Experimentally, bulk MgAgSb (I-4c2) has a band gap of 0.16 eV (estimate from experiment).
Q: What does PBE+D3(BJ) give for the (110) γ-MgAgSb surface (t_film = 11.4 Å)?
A: The theoretical E_g is 0.00 eV.

Q: What does PBEsol give for Mg₆SiSn₂ (space group Immm)?
A: The E_f is -0.19 eV per atom.

Q: What does LDA give for a V_Si× center (site 3 of 7) in Ta₂W₂GeSi₇ (space group Imm2) (supercell size: 24 atoms)?
A: The electronic DOS in a window of about ±0.4 eV centered on the Fermi energy is 0.381 states/eV per atom.

Task: estimate the PBEsol result for the (11-20) Cs₂FI surface (space group R-3m) (t_film = 4.8 Å).
Answer: electron affinity χ 0.41 eV

Task: estimate the PBEsol result for rutile VO₂.
Answer: electronic DOS in a window of about ±0.2 eV centered on the Fermi energy 0.503 states/eV per atom, DOS spin polarization near E_F 82.99 % and maximum local spin moment 1.015 μ_B

Q: What does r2SCAN give for the (110) HfSiO₄ surface (space group I4₁/amd) (t_film = 9.3 Å)?
A: The ionisation energy is 8.26 eV.

When CdTe (P63mc) is measured, the band gap is 1.47 eV (film, UV-Vis absorption).
Q: What does HSE06@PBE give for the (10-10) surface of wurtzite CdTe (space group P63mc) (16.2 Å film)?
A: The theoretical E_g is 1.70 eV.

Q: What does PBEsol give for the (110) B2 CoFe surface (space group Pm-3m) (t_film = 9.9 Å)?
A: The vacuum work function is 4.97 eV.